Simulation summary

I$_6$PbSn (space group R3, rhombohedral) by SCAN → calculated band gap 0.92 eV
Ga$_8$GeO$_{16}$Sn (space group P$\bar{1}$, triclinic), -1% biaxial strain parallel to (010) by PBEsol → calculated band gap 2.26 eV
post-perovskite gallium sesquioxide by HSE06@PBE → calculated band gap 3.07 eV; vs lab value: Ga2O3 (phase not stated): band gap = 4.8 eV (native surface oxide on Ga)
GeNi$_2$Si (space group Pmn2$_1$, orthorhombic), +3% biaxial strain parallel to (001), zero out-of-plane strain by PBE → calculated band gap 0.00 eV
lead zirconate titanate 50/50 (Pb$_2$ZrTiO$_6$) (space group P4/mmm, tetragonal), optimization started from an orthorhombic Pmmm cell by HSE06 → calculated band gap 2.89 eV
BiSbSeTe$_2$ (space group Cm, monoclinic), +1.5% biaxial strain parallel to (001) by r2SCAN+rVV10 → calculated band gap 0.47 eV
h-boron nitride, -0.5% biaxial strain parallel to (0001) by HSE06@PBE → calculated band gap 4.82 eV; vs lab value: unstrained BN (hexagonal, P63/mmc): band gap = 5.97 eV (single crystal)
CuRb$_5$Se$_3$ (space group P$\bar{6}$2m, hexagonal), +3% biaxial strain parallel to (11$\bar{2}$0), zero out-of-plane strain by HSE06 → calculated band gap 1.19 eV
Ba$_2$NbS$_6$Ti (space group P$\bar{3}$m1, trigonal) by PBEsol → calculated band gap 0.00 eV
LuMn5 (space group P6/mmm), on the lattice of LuNi5 by LDA (VWN) → calculated band gap 0.00 eV
hafnium titanate (HfTiO$_4$) (space group R$\bar{3}$m, rhombohedral) by r2SCAN → calculated band gap 1.93 eV; vs lab value: HfTiO4 (orthorhombic, Pbcn): optical gap = 3.42 eV (nanostructure, nanocrystalline sputtered film, allowed indirect transition, optical transmission)
Ba$_3$P$_2$TeZn (space group P4/mmm, tetragonal) by revTPSS → calculated band gap 0.24 eV
graphite (carbon) (space group P6$_3$/mmc, hexagonal), +2% biaxial strain parallel to (0001) by rev-vdW-DF2 → calculated band gap 0.00 eV; vs lab value: unstrained C (graphite, P63/mmc): band gap = 0.0 eV (0 K)
Mn$_3$Sn$_2$Zr$_3$ (space group P$\bar{6}$m2, hexagonal), using the Ti$_3$Mn$_3$Sn$_2$ cell parameters by PBE → calculated band gap 0.00 eV
B$_2$C$_2$Cd$_3$Ge$_3$ (space group P$\bar{6}$m2, hexagonal) by SCAN → calculated band gap 0.00 eV
HfNbTi2Si4 (space group Pmmm), at 6 GPa by r2SCAN+SOC → calculated band gap 0.00 eV
C$_6$GeSi$_5$ (space group P3m1, trigonal), at 6 GPa by GW (G0W0 from PBE) → calculated band gap 2.53 eV
HfSSe (space group P3m1, trigonal), P3m1 site ordering, fraction of unlike pairs = 50% by r2SCAN+D3(BJ) → calculated band gap 1.04 eV
Al$_3$AsPSb (space group P3m1, trigonal), +2.25% shear, axes [0001] and [11$\bar{2}$0] by PBEsol → calculated band gap 0.36 eV
common salt (NaCl) by PBE+D2 → calculated band gap 5.07 eV; vs lab value: band gap = 8.8 eV (cubic)
AsLi$_2$NbO$_6$ (space group R$\bar{3}$, rhombohedral), using the Li$_2$NbSbO$_6$ cell parameters by HSE06@PBE → calculated band gap 3.33 eV
Cd$_2$Mg$_2$NiZn (space group F222, orthorhombic), -1% [100] uniaxial strain by vdW-DF2 → calculated band gap 0.00 eV
zinc tin trioxide (ZnSnO$_3$) (space group R32, rhombohedral), -1.2% biaxial strain parallel to (0001) by RPBE → calculated band gap 1.12 eV; vs lab value: unstrained ZnSnO3 (R-3): band gap = 3.7 eV (powder, optical absorption)
lead(II) selenite (PbSeO$_3$), 2D slab, -1.5% in-plane biaxial strain by PBE0@PBE → calculated band gap 5.70 eV
InN$_3$Sc$_2$ (space group Immm, orthorhombic), +1.2% biaxial strain parallel to (001) by PBEsol → calculated band gap 1.07 eV
NaAlTe2 (space group I4/mcm), +3% uniaxial strain along [100] by GW (G0W0 from PBEsol) → calculated band gap 2.14 eV
As$_2$Ga$_3$P (space group P3m1, trigonal), P3m1 site ordering, fraction of unlike pairs = 33% by PBE → calculated band gap 0.50 eV
CdS$_2$Zn (space group R3m, rhombohedral), -1% biaxial strain parallel to (10$\bar{1}$0) by HSE06@PBE → calculated band gap 2.39 eV
CuMnSb (space group I$\bar{4}$m2, tetragonal), +2% biaxial strain parallel to (001) by PBE → calculated band gap 0.00 eV; vs lab value: unstrained CuMnSb (F-43m): band gap = 0 eV (a metal, no gap)
GeSi$_5$ (space group Pm, monoclinic), +2.4% shear, axes [010] and [001] by HSE06@PBE → calculated band gap 0.90 eV
HfO$_6$Zr$_2$ (space group P$\bar{3}$m1, trigonal), at 8 GPa by PBE → calculated band gap 3.51 eV
I$_6$Pb$_2$Zn (space group P3m1, trigonal) by HSE06@PBE → calculated band gap 2.02 eV